Formula	Symmetry	System	Theory	Remark	Result	experimental value
trigonal yttrium sulfide (Y₂S₃)	P3̄m1	-	LDA	-	lowest zone-centre optic mode frequency (negative when imaginary) 95.43 cm⁻¹	-
RbKAuAs	P21/m	on the lattice of RbKAgAs	r²SCAN	-	lowest zone-centre optic mode frequency (negative when imaginary) 43.86 cm⁻¹	-
hexagonal BaGeZn	P6₃/mmc	under biaxial strain of +2.4% in the (0001) plane, other dimensions fixed	r2SCAN+SOC	-	calculated band gap 0.0 eV	-
monoclinic F₂SeTeY₂	C2/m	-	LDA	-	hole effective mass (harmonic mean over directions) 0.324 m_e	-
monoclinic CaSnZn	C2/m	-	HSE	-	atomic volume 24 A^3/atom	CaSnZn (P63mc): volume = 23.86 Å³/atom (diffraction)
β-strontium cyanamide	-	under 6 GPa	rev-vdW-DF2	-	hole effective mass (harmonic mean over directions) 0.785 m_e	-
tetragonal Al₄W	I4/m	-	LDA (VWN)	-	DOS near EF (about ±0.2 eV) 0.517 states/eV per atom	-
DyMn2O6	P-31m	-	r²SCAN	-	heat of formation -2.4 eV/atom	-
rhombohedral BBa₂HN₂	R3̄m	-	GGA-PBEsol	-	calculated band gap 2.6 eV	-
monoclinic Ge₃PbSe₂Te₂	Cm	-	SG4	-	calculated band gap 0.2 eV	-
Cs2AsNO6	Pmm2	-	SevenNet-l3i5 (machine-learned potential)	-	heat of formation -1.1 eV/atom	-
tetragonal Nb₆WZn	I4/mmm	-	SG4	-	DOS near EF (about ±0.2 eV) 1.070 states/eV per atom	-
Cu2SnTe3	Imm2	-	LDA	without LO-TO splitting	ω_max(Γ) 210 cm⁻¹	-
rhombohedral AgGaNiSr	R3m	at the lattice parameters of SrNiCuGa	GGA-PBEsol	-	DOS near EF (about ±0.2 eV) 0.522 states/eV per atom; mean carrier speed at the Fermi energy 5.910 10⁵ m/s	-
orthorhombic AgC₄N₄Ni	Cmcm	-	r2SCAN+D3(BJ)	-	lowest zone-centre optic mode frequency (negative when imaginary) 16.48 cm⁻¹	-
rhombohedral C₂O₆RbSc	R3̄	-	r²SCAN	without LO-TO splitting	ω_max(Γ) 1423 cm⁻¹	-